antiperovskite ClNa3O; HSE06@PBE; calculated smallest direct gap 3.727 eV
fluorite-type niobium dihydride; MS2; volume 8 Å³/atom; vs measured: volume 7.92 Å³/atom (diffraction)
CdHgS2 in P-4m2; HSE06 hybrid DFT; calculated energy band gap 1.3 eV
tetragonal NbSi4Ta in #123; rev-vdW-DF2; volume 15 Å³/atom